Simulation summary

formula  space group  case  method  remark  theoretical electronic band gap [eV]  measured
GaIn$_{5}$As$_{3}$Sb$_{3}$  #25  under uniaxial strain of +3.6% in the [100] direction, other dimensions fixed  HSE  -  0.2  -
Sr$_{2}$ScAuO$_{6}$  #225  P = 6 GPa  HSE  -  3.5  -
B2 MgLa  #221  -  HSE  -  0.0  band gap 0 eV (a metal, no gap)
Al$_{3}$Cu$_{3}$SeS$_{5}$  #157  -  HISS  -  2.7  -
NiAl$_{3}$  #47  (001) plane strained biaxially by +1.6%  GGA-PBEsol  -  0.0  unstrained NiAl3 (Pnma): band gap 0 eV (metallic, no gap)
CaPb$_{4}$Te$_{5}$  #87  -  HSEsol  -  1.5  -
Mg$_{4}$Pt$_{2}$GaGe  #187  -  mBEEF  -  0.0  -
Ni$_{5}$Mn$_{2}$Sb  #139  -  HSE  -  0.0  -
W$_{2}$B  #140  -  r2SCAN+SOC  -  0.0  band gap 0 eV (a metal, no gap)
Sc3FeO6  Cmc21  spins alternating (001) planes  WC  -  1.4  -
ilmenite CdSnO3  R-3  -  HSE06@PBE  -  2.7  band gap 3.07 eV (ilmenite)
CrMnGe  P63/mmc  -  GGA-PBEsol  -  0.0  -
PdTeO3  P21/m  -1% biaxial strain in the (001) plane  GW (G0W0 from r2SCAN)  -  1.6  -
Ba2LaAcO4I2  Amm2  -  HSE  -  4.7  -
TlPbIBr2  Cmc21  on the lattice of CsPbIBr2  HSE  -  3.4  -
TiRu$_{2}$Si  #225  under uniaxial strain of +1% in the [110] direction, other dimensions fixed  HSE  -  0.7  unstrained TiRu2Si (Fm-3m): band gap 0.24 eV (polycrystal)
Co$_{4}$CuIn$_{3}$  #156  -  BLYP  -  0.0  -
GeCN2  P63/mmc  -  HSE  -  0.9  -
AlGa$_{3}$Te$_{3}$Se  #8  (001) plane strained biaxially by +1%  rev-vdW-DF2  -  0.4  -
C$_{6}$N$_{6}$Te$_{3}$  #11  -  LDA  -  0.3  -
ordered Mo$_{1.5}$W$_{1.5}$Si  #155  (0001) plane strained biaxially by +2%  HSEsol+SOC  -  0.0  -
C$_{3}$Se$_{8}$  #2  P = 1.5 GPa  HSE06+D3(BJ)  -  1.6  -
CaCoIn  #62  P = 1.5 GPa  r2SCAN+SOC  -  0.0  -
Sr2AuAsO6  C2/m  -0.75% biaxial strain in the (010) plane  LMBJ  -  2.6  -
ordered MgSe$_{0.5}$S$_{0.5}$  #115  [100] axis strained uniaxially by -1%  HSE  -  3.8  -
CsAgRuCl$_{6}$  #149  -  r²SCAN  doubtful: the gap is so narrow that the bands may be crossed or inverted  0.1  -
AgCuAlInSe4  I-4  -  HSE  -  1.1  -
Ti$_{6}$CoBi  #200  P = 6 GPa  HSEsol+SOC  -  0.0  -
CsCl-type RhIn  Pm-3m  +3% biaxial strain in the (001) plane, other dimensions held  WC  -  0.0  -
O  #136  -  HSE06+D3  doubtful: two programs disagree under rVV10  4.1  -
wurtzite ZnTe  -  (10-10) plane strained biaxially by -0.8%  N12  -  1.4  ZnTe (P63mc): band gap 2.3 eV (nanostructure, micro-photoluminescence of single nanowires at room temperature)
C4H8N12Se6  P21/c  -  HSEsol+SOC  -  0.2  -